Ni₂B in I4/mcm, +2% equibiaxial strain in (001), other strain components zero by PBEsol (remark: without LO-TO splitting) → highest phonon wavenumber at q = 0 (without LO–TO splitting) 454 cm^-1
LaY2NC2 in P-3m1 by PBEsol → lowest zone-center optical phonon frequency (negative if imaginary) 106.8 cm^-1
Hf₂ZrGa₃Al₆ in Fmmm, +1.6% equibiaxial strain in (001), other strain components zero by PET-MAD-S 1.6 (machine-learned potential) → E_strain 7.762 meV atom⁻¹, mean in-plane stress σ_∥ (positive = tensile) 4.352 GPa
AlB₂P₃ in P3m1, +1.5% [0001] uniaxial strain by PBEsol → lowest zone-center optical phonon frequency (negative if imaginary) 112.1 cm^-1
Mg₂Nb₂Ti in I4/mmm by WC → volume 19 Å^3/atom
MgCdZnS₃ in R3m, [112̄0] axis strained by +2%, remaining dimensions unchanged by HSE06 → theoretical smallest direct gap 2.805 eV
BeTe in P4₂/mnm, [110] axis strained by +2%, remaining dimensions unchanged by PBEsol (remark: without LO-TO splitting) → highest phonon wavenumber at q = 0 (without LO–TO splitting) 501 cm^-1; vs measured: BeTe (F-43m): highest zone-centre phonon 461 cm⁻¹ (film, Raman scattering)
Y₆AlSn in P4/mmm, at the lattice parameters of Sc₆AlSn by r2SCAN → ρ(300 K) 56 μΩ cm
L10 CoPt in P4/mmm, +1% [001] uniaxial strain by revTPSS → volume 13 Å^3/atom; vs measured: unstrained CoPt (P4/mmm): volume 13.34 Å³/atom (diffraction)
CaLaAsTe in R3m by HSE06 → theoretical smallest direct gap 1.974 eV
SnP in R3m by r2SCAN+rVV10 → lowest zone-center optical phonon frequency (negative if imaginary) 47.94 cm^-1
Li₄ZnN₂ in R3̄m by SevenNet-0 (machine-learned potential) (remark: without LO-TO splitting) → highest phonon wavenumber at q = 0 (without LO–TO splitting) 676 cm^-1
Ag2CuPSe4 in I-4 by LDA → volume 22 Å^3/atom
RbScGeBr₆ in P312 by PBEsol (remark: doubtful) → CBM effective mass 7.27 m0
RbMgSb in P4/nmm, pressurized to 0.5 GPa by r2SCAN → volume 33 Å^3/atom
HfMnIrRh in F4̄3m by HSE06 → second-order elastic constant C44 117.2 GPa, maximum local spin moment 4.344 μ_B, Poisson's ratio (Voigt–Reuss–Hill average) 0.319, longitudinal sound speed in the polycrystalline material 4.733 km/s, transverse sound velocity v_t of the polycrystalline aggregate 2.439 km/s, Debye temperature from elastic wave velocities 323.6 K